Calculated properties

RuCuAl2 (#123); PBEsol; DOS at the Fermi level: 0.308 states/eV per atom; avg. Fermi velocity vF: 6.474 10⁵ m/s
PbZnO2 (#152); MACE-MPA-0 (machine-learned potential); mean atomic volume: 16 Å³/atom
Si13C3 (#6), Cu_i^× defect, calculated in a cell of 32 atoms; GFN1-xTB (tight binding); D(E) averaged from about 0.4 eV below to about 0.4 eV above EF: 0.158 states/eV per atom
Pt3Te2 (#139), two-dimensional (2D) nanosheet, 4-layer stack; PBE+D3(BJ) (remark: doubtful); D(E) averaged from about 0.2 eV below to about 0.2 eV above EF: 0.437 states/eV per atom
In5As3Sb2 (Imm2); PBE; ΔHf: -0.2 eV per atom
NbWSe4 (#8), two-dimensional (2D) nanosheet, 1-layer slab; rev-vdW-DF2; electron work function: 5.5 eV
Pb2HfZrO6 (#160); SevenNet-0 (machine-learned potential); ΔHf: -2.5 eV per atom
K2CaC2O6 (R-3m), neutral C vacancy, 33-atom cell; r2SCAN; mean outward displacement of first-shell atoms from the defect site: -0.035 Å; greatest distance moved by any host atom: 0.621 Å
Mg2SnGeO6 (R3), Ga substituting for Ge, 1 in 4; SevenNet-l3i5 (machine-learned potential); substitutional energy: 0.6 eV
(11-20) Al2O3 surface (#160), 9.1 Å thick layer; PBEsol; conduction band minimum below the vacuum level: 3.4 eV [experimental value: Al2O3 (phase not stated): electron affinity = 1.92 eV]
LaPt2Si2 (P4/nmm), Ge substituting for Si (4-fold site), 12.5% Ge; PBE; D(E) averaged from about 0.4 eV below to about 0.4 eV above EF: 0.518 states/eV per atom
alpha-GeSe, two-dimensional (2D) nanosheet, 3-layer stack; rVV10 (remark: doubtful: the k-points may have missed a band edge, or a crossing of bands); E_vac − E_VBM: 4.8 eV [experimental value: GeSe (orthorhombic layered, Pnma): ionisation energy = 5.48 eV (XPS)]
(001) orthorhombic PtGe surface, 12.1 Å thick layer; r2SCAN; surface energy γ: 1.2 J/m²
(001) orthorhombic-I HfO2 surface (#61), 10.1 Å thick layer; HSE06@PBE; calculated E_gap: 5.1 eV [experimental value: bulk HfO2 (monoclinic, P21/c): band gap = 6.0 eV (approximate)]
B2 ScRu (Pm-3m), (110) surface, 9.1 Å film; PW91; D(E) averaged from about 0.2 eV below to about 0.2 eV above EF: 0.997 states/eV per atom
AlAs (#44), As_Al^× defect, -1.6% biaxial strain in the (110) plane, 32-atom supercell; PBEsol; mean outward displacement of first-shell atoms from the defect site: 0.128 Å; greatest distance moved by any host atom: 0.176 Å
HfW (Pm-3m), (110) surface, 7.0 Å film; r2SCAN; D(E) averaged from about 0.2 eV below to about 0.2 eV above EF: 1.289 states/eV per atom
Hf8N5 (#115), V_N^× defect (site 4 of 4), calculated in a cell of 26 atoms; PBEsol; D(E) averaged from about 0.4 eV below to about 0.4 eV above EF: 0.417 states/eV per atom
Al3InPAs2Sb (Amm2); PBEsol; D(E) averaged from about 0.4 eV below to about 0.4 eV above EF: 0.364 states/eV per atom
CrBO3 (R-3c), neutral Cr-on-B antisite, 40-atom cell; PBEsol; net spin magnetic moment per cell: 27 Bohr magnetons; largest local spin magnetic moment μ_spin: 2.856 Bohr magnetons
SnGe4SeTe4 (#8), V_Ge^× defect (site 4 of 4), 30-atom simulation cell, with respect to the elemental phases; rVV10; E_f: 0.9 eV
(100) Co2NiSi6 surface (#71), 5.7 Å thick layer; PBE; surface energy γ: 1.6 J/m²
(11-20) Pb2SeTe surface (#166), 4.4 Å thick layer; PBEsol; surface energy γ: 0.3 J/m²
TaWMo2Se8 (#156), Bi_Se defect (site 5 of 8), sublattice concentration 1/24; PET-MAD-S 1.6 (machine-learned potential) (remark: doubtful: it includes the strain energy of another functional's geometry); substitutional energy: 2.2 eV
(010) TaNbP2 surface (#44), 5.0 Å thick layer; PET-MAD-S 1.6 (machine-learned potential); surface energy γ: 2.8 J/m²
(001) fcc NiH surface, 7.3 Å thick layer; LDA; electron work function: 5.2 eV
InGa3P4 (#160); PBEsol; lattice parameter a: 3.918 Å; unit-cell edge length c: 38.54 Å
WMoSSe3 (P3m1), neutral S-on-W antisite, 24-atom cell, from the pure elements; PBE+D3(BJ); E_f: 5.5 eV
(100) ScAlN2 surface (#12), 6.6 Å thick layer; PBE; E_vac − E_VBM: 4.0 eV
HfTiS2Se2 (#164), Br_S defect, dopant: Br, 12.5%; PBE+D3(BJ); lattice parameter a: 3.562 Å; unit-cell edge length c: 11.73 Å; ⟨dNN⟩ (dopant site, 3-fold coordination): 2.696 Å; atomic volume change ΔΩ/Ω0: 2.603 %
InBr (#63), two-dimensional (2D) nanosheet, 2-layer stack; vdW-DF2; cleaving energy: 0.2 J/m²
Sb2InP3 (P-6m2), (11-20) surface, 4.7 Å film; PBE; surface energy γ: 0.3 J/m²